DFT results

SbNi2AlO6 [R3], Sn substituting for Al, 1 in 4 | PBE | theoretical largest spacing between adjacent energy levels near the Fermi level 0.352 eV | theoretical energy gap between occupied and unoccupied states 0.000 eV
Cs2TeCl6 [Fm-3m, #225], Mo_Te, 1 out of 4 | LDA | theoretical largest spacing between adjacent energy levels near the Fermi level 1.010 eV | theoretical energy gap between occupied and unoccupied states 0.000 eV; vs measured: undoped Cs2TeCl6 (Fm-3m): optical gap 2.51 eV (powder, optical absorption edge)
Ta3V2C5(001) surface [Immm, #71], 7.7 Å thick film | PBE (remark: doubtful: it includes the strain energy of another functional's geometry) | γ_surf 3.55 J/m²
Hf2CN [P4/mmm, #123] | PBE | a 3.247 Å | lattice constant c 4.589 Å
TlGeI3 [Cmcm, #63], v_Ge^0, 30-atom cell, μ_i = μ_i(pure element) | PBEsol (remark: doubtful: it includes the strain energy of another functional's geometry) | formation energy 1.97 eV
ZrTaC2 [P4/mmm, #123] | PBEsol (remark: doubtful: it includes the strain energy of another functional's geometry) | ΔH_f -0.82 eV atom⁻¹
kesterite-type Cu2ZnSnS4 | BLYP | theoretical electronic band gap 0.17 eV
ZnO [F-43m], (110) surface, 8.2 Å film | PBE | theoretical E_g (direct) 1.255 eV; vs measured: bulk ZnO (zinc blende, F-43m): band gap 3.27 eV
BaSrSi4 [C2221], (110) surface, 6.7 Å film | r²SCAN | average nearest-neighbor distance 2.632 Å | separation of the film's two opposite outermost atomic planes 5.512 Å | shortest interatomic distance 2.340 Å
Fe2PCl, Si_P in a sheet, 25% Si-doped | PBEsol | density of electronic states g(E) within roughly 0.4 eV on either side of the Fermi level 0.740 states/eV per atom | spin polarisation of the electronic states near the Fermi level -14.87 %
Cu(001) surface, 10.7 Å thick film | r²SCAN | E_vac − E_F 4.50 eV; vs measured: work function 4.6 eV (single crystal, (001) face)
D019 Ti3Ga, W_Ti, 1 out of 18 | r2SCAN+rVV10 (remark: doubtful: it includes the strain energy of another functional's geometry) | ΔE_sub 0.49 eV
alpha-ThSi2-type LaSi2(100) surface, 6.5 Å thick film | PBE | theoretical electronic band gap 0.00 eV; vs measured: bulk LaSi2 (tetragonal, I41/amd): band gap 0 eV (a metal, no gap)
ordered KBr0.5Cl0.5 [P4/mmm, #123], v_K^0 (next to 2 Br and 4 Cl), 32 atoms/cell | PBEsol (remark: doubtful: the moment doesn't fit the electron count, so bands are partly filled on this k-mesh) | cell spin magnetic moment 0.621 Bohr magnetons | maximum spin magnetic moment on a single atom 0.102 Bohr magnetons
beta-Ga2Se3 [Cc], (010) surface, 17.5 Å film | PBE0@PBE | theoretical electronic band gap 2.88 eV; vs measured: bulk Ga2Se3 (β, Cc): band gap 1.98 eV (300 K, electrical)
HfTiSi2 [P21/m], (010) surface, 3.7 Å film | r²SCAN | average nearest-neighbor distance 2.525 Å | separation of the film's two opposite outermost atomic planes 2.133 Å | shortest interatomic distance 2.397 Å
C40 VSi2(0001) surface, 10.5 Å thick film | BLYP (remark: doubtful: it includes the strain energy of another functional's geometry) | γ_surf 1.45 J/m²
Sn2SSe [Pmn21], Br substituting for S, 1 in 8 | LDA (remark: doubtful: it includes the strain energy of another functional's geometry) | ΔE_sub -0.01 eV
TiGeO4(001) surface [I41/a, #88], 5.1 Å thick film | HSE06 | theoretical electronic band gap 4.48 eV
PtNiGeSi(100) surface [Pmn21, #31], 5.2 Å thick film | PBE | theoretical electronic band gap 0.00 eV
TiNb3Ru6Al2 [P-3m1, #164] | PBEsol | minimum optical phonon frequency ω_min at the Γ point (imaginary modes negative) 103.3 cm⁻¹
Lu2O3 [R-3c] | LDA (remark: doubtful) | V/N 12.8 Å³/atom; vs measured: Lu2O3 (I213): volume 13.94 Å³/atom (diffraction)
AuGaO2 [P63/mmc], neutral Ga vacancy, 32-atom cell, from the pure elements | PW91 (remark: doubtful: it includes the strain energy of another functional's geometry) | formation energy 6.59 eV
TaNbC2 [P4/mmm], (110) surface, 4.4 Å film | PET-OMat-S (machine-learned potential) | γ_surf 1.40 J/m²